Calculated properties

MgCu2HfTe4 (magnesium copper hafnium telluride) (space group #82)
functional: PET-MAD-S 1.6 (machine-learned potential)
shear modulus (Hill average): 10.58 GPa
Young's modulus (Hill average): 29.59 GPa
elastic constant C11: 58.35 GPa
elastic constant C12: 44.14 GPa
elastic constant C13: 44.71 GPa
elastic constant C33: 54.90 GPa

intermetallic Ti7Ru3Al4 (space group #99)
functional: MACE-MPA-0 (machine-learned potential)
shear modulus (Hill average): 54.49 GPa
Young's modulus (Hill average): 143.6 GPa
elastic constant C11: 236.5 GPa
elastic constant C12: 78.15 GPa
elastic constant C13: 115.8 GPa
elastic constant C33: 131.0 GPa

Cd3Cu3S5Se (space group #8)
functional: PET-OMat-S (machine-learned potential)
shear modulus (Hill average): 13.68 GPa
Young's modulus (Hill average): 38.22 GPa

ordered ZnSe0.4Te0.6 (space group #8)
functional: PET-OMAD-S (machine-learned potential)
shear modulus (Hill average): 24.73 GPa
Young's modulus (Hill average): 64.23 GPa

zinc blende InP (space group #216)
functional: GFN1-xTB (tight binding)
shear modulus (Hill average): 26.08 GPa
Young's modulus (Hill average): 69.37 GPa
elastic constant C11: 91.43 GPa
elastic constant C12: 56.20 GPa
elastic constant C44: 33.94 GPa
lab value: shear modulus = 34 GPa, Young's modulus = 89 GPa, C11 = 102.2 GPa (single crystal, 298 K), C12 = 57.6 GPa (cubic ZnS structure), C44 = 45.6 GPa (zincblende, 300 K)

PbSe (lead selenide) (space group #225), on the lattice of BaSe
functional: PBEsol
shear modulus (Hill average): 17.97 GPa
Young's modulus (Hill average): 40.13 GPa
elastic constant C11: 42.16 GPa
elastic constant C12: 5.09 GPa
elastic constant C44: 17.60 GPa
lab value: unstrained PbSe (clausthalite, Fm-3m): shear modulus = 25.9 GPa, Young's modulus = 66.9 GPa

K2PdC2 (potassium palladium carbide) (space group #164)
functional: r2SCAN
shear modulus (Hill average): 16.20 GPa
Young's modulus (Hill average): 42.48 GPa
elastic constant C11: 39.92 GPa
elastic constant C12: 18.45 GPa
elastic constant C13: 11.41 GPa

ordered GaAs0.8Sb0.2 (space group #8)
functional: GFN1-xTB (tight binding)
shear modulus (Hill average): 27.87 GPa
Young's modulus (Hill average): 71.67 GPa
Poisson's ratio (Hill average): 0.286
Vickers hardness (empirical estimate): 4.209 GPa
longitudinal speed of sound in a polycrystal: 4.261 km/s
transverse speed of sound in a polycrystal: 2.334 km/s

Y3PbC (space group Pm-3m)
functional: PET-MAD-S 1.6 (machine-learned potential)
shear modulus (Hill average): 58.17 GPa
Young's modulus (Hill average): 140.7 GPa
elastic constant C11: 164.3 GPa
elastic constant C12: 39.04 GPa
elastic constant C44: 55.36 GPa
Poisson's ratio (Hill average): 0.210

zinc blende HgTe
functional: r2SCAN
remark: doubtful
shear modulus (Hill average): 13.37 GPa
Young's modulus (Hill average): 36.12 GPa
elastic constant C11: 50.18 GPa
elastic constant C12: 35.33 GPa
elastic constant C44: 19.82 GPa
Poisson's ratio (Hill average): 0.350
lab value: shear modulus = 14.6 GPa (290 K, Hill average from single-crystal stiffnesses), Young's modulus = 39.4 GPa (290 K, Hill average from single-crystal stiffnesses), C11 = 54.8 GPa (zincblende, 290 K), C12 = 36.6 GPa (cubic), C44 = 21.2 GPa (cubic), Poisson's ratio = 0.344 (isotropic average of measured elastic constants)

ordered Sn0.25Si0.75 (space group #63), on the lattice of GeSi3
functional: PBEsol
shear modulus (Hill average): 41.66 GPa
Young's modulus (Hill average): 112.3 GPa
Poisson's ratio (Hill average): 0.348
longitudinal speed of sound in a polycrystal: 6.612 km/s
transverse speed of sound in a polycrystal: 3.195 km/s
elastic Debye temperature: 389.7 K

GeO3Sn (space group #221)
functional: vdW-DF-cx
shear modulus (Hill average): 77.33 GPa
Young's modulus (Hill average): 200.8 GPa
elastic constant C11: 313.1 GPa
elastic constant C12: 92.70 GPa
elastic constant C44: 60.80 GPa